Calculations on Zr3Ge4 (Cmcm) (+2% equibiaxial strain in (100)) with rMS-RPBEl yield a density of electronic states g(E) within roughly 0.4 eV on either side of the Fermi level of 0.421 states/eV per atom.
Calculations on C4H8N3O4P (P1) (at 1.5 GPa) with rVV10 yield a cell volume per atom of 8.8 Å3/atom. When C4H8N3O4P (P1) at ambient pressure is measured, the volume is 9.61 Å³/atom (293 K, diffraction).
Calculations on Cu2ZrTe3 (P2_1/m) with LDA yield a density of electronic states g(E) within roughly 0.4 eV on either side of the Fermi level of 0.176 states/eV per atom.
Calculations on Cr4PdAlS8 (F-43m) (tetrahedral magnetic structure) with GGA-PBEsol yield a magnetic moment of 0.00 Bohr magnetons per atom.
With r2SCAN+D4, we obtain for La2Te2S (R-3m) a cell volume per atom of 35.9 Å3/atom.
Calculations on HfZr5Se6 (P-62m) with HSE yield an elastic constant C33 of 196.3 GPa, an elastic constant C44 of 68.90 GPa, a Poisson's ratio ν_H in the Hill approximation of 0.318, a polycrystalline P-wave velocity of 4.943 km s⁻¹, a v_t (polycrystal) of 2.555 km s⁻¹ and a Debye temperature (elastic) of 302.8 K.
Calculations on AuAsSe (P2_1/m) with GGA-PBEsol yield a density of electronic states g(E) within roughly 0.2 eV on either side of the Fermi level of 0.367 states/eV per atom.
With GAM, we obtain for Y5Te7 (C2/m) (remark: doubtful: it includes the strain energy of another functional's geometry) an E_f of -0.88 eV per atom.